1. hafnium titanate (HfTiO4) (I-4m2), (100) facet, 7.8 Å film: LDA+U computed lowest direct band-gap energy E_dir 3.535 eV
2. chalcopyrite copper gallium diselenide(110) surface, 4.0 Å film: PBEsol computed lowest direct band-gap energy E_dir 1.921 eV [experiment: bulk CuGaSe2 (chalcopyrite, I-42d): band gap 1.63 eV (298 K)]
3. CaSrBr4(11-20) surface (R-3m), 5.2 Å film: HSE06@PBE computed lowest direct band-gap energy E_dir 4.997 eV
4. MoWS2Se2 (Cm), sheet, 5 layers: HSE06@PBE computed lowest direct band-gap energy E_dir 1.844 eV [experiment: MoWS2Se2 (alloy, P63/mmc): optical gap 1.74 eV (nanostructure, UV-Vis absorbance)]
5. zinc-blende CdTe (F-43m), (110) surface, 6.8 Å film: LDA computed lowest direct band-gap energy E_dir 1.456 eV [experiment: bulk CdTe (sphalerite, F-43m): band gap 1.5 eV (at Γ)]
6. rutile-type silica(110) surface, 15.0 Å film: PBE+D3 computed lowest direct band-gap energy E_dir 3.743 eV [experiment: bulk SiO2 (P42/mnm): optical gap 8.75 eV (single crystal, 290 K, optical absorption threshold)]
7. wurtzite gallium antimonide(10-10) surface (P6_3mc), 14.9 Å film: LAK computed lowest direct band-gap energy E_dir 0.920 eV [experiment: GaSb (P63mc): band gap 0.84 eV (nanostructure, monochromated valence EELS onset)]
8. Sn3SeTe2(11-20) surface (P-3m1), 8.7 Å film: HSE06@PBE computed lowest direct band-gap energy E_dir 0.958 eV
9. ZnCdBeSe3 (P3m1): HSE06@PBE computed lowest direct band-gap energy E_dir 2.016 eV
10. MoWS4 (Pmmn), sheet, 1 layer: HSE06@PBE computed lowest direct band-gap energy E_dir 2.372 eV [experiment: bulk MoWS4 (alloy, P63/mmc): smallest direct gap 1.92 eV (80 K, reflectance)]
11. CuAgBr2 (R3m): PBE computed lowest direct band-gap energy E_dir 0.370 eV
12. A-type scandium oxide(0001) surface, 5.5 Å film: HSE06 computed lowest direct band-gap energy E_dir 5.725 eV [experiment: bulk Sc2O3 (Ia-3): band gap 5.9 eV (single crystal)]
13. Zn5S2Se2Te(100) surface (I-4m2), 8.1 Å film: HSE06 computed lowest direct band-gap energy E_dir 2.454 eV
14. cuprite cuprous oxide(111) surface, 9.9 Å film: PW91 computed lowest direct band-gap energy E_dir 0.500 eV [experiment: bulk Cu2O (Pn-3m): band gap 2.1 eV (direct)]
15. Li2O (Fm-3m), (111) surface, 10.7 Å film: PBE computed lowest direct band-gap energy E_dir 2.950 eV
16. GaInNAs, (11-20) film, about 8 Å thick (on the ordered crystal's own axes), with P for the outermost As: HSE06 computed lowest direct band-gap energy E_dir 1.209 eV
17. CaBaF4(11-20) surface (R-3m), 8.3 Å film: PW91 computed lowest direct band-gap energy E_dir 5.510 eV
18. alpha-magnesium chloride, sheet, 1 layer: HSE06@PBE computed lowest direct band-gap energy E_dir 7.452 eV [experiment: bulk MgCl2 (R-3m): band gap 7.5 eV (estimated from Cl K X-ray emission and absorption spectra)]
19. Pb5Se2Te3(010) surface (C2/m), 6.3 Å film: revPBE computed lowest direct band-gap energy E_dir 1.146 eV
20. AgAuIn2O4 (P-6m2), (11-20) surface, 6.6 Å film: r2SCAN computed lowest direct band-gap energy E_dir 0.168 eV
21. karrooite (magnesium dititanate) (Cmcm): PBE computed lowest direct band-gap energy E_dir 2.847 eV [experiment: band gap 3.4 eV (pseudobrookite)]
22. lithium orthoantimonate (Li3SbO4) (I4/mmm), (100) facet, 6.2 Å film: r2SCAN computed lowest direct band-gap energy E_dir 2.149 eV
23. In2AsSb(11-20) surface (P3m1), 6.8 Å film: LDA computed lowest direct band-gap energy E_dir 0.969 eV [experiment: InAs0.50Sb0.50 (alloy, zinc blende, F-43m): band gap 0.11 eV (film, 5 K, magneto-infrared transmission)]
24. 4H-silicon carbide: HSE06@PBE computed lowest direct band-gap energy E_dir 4.405 eV [experiment: SiC (3C, F-43m): smallest direct gap 5.8 eV (X5v-X1c critical point transition, assigned with band calculation, reflectivity)]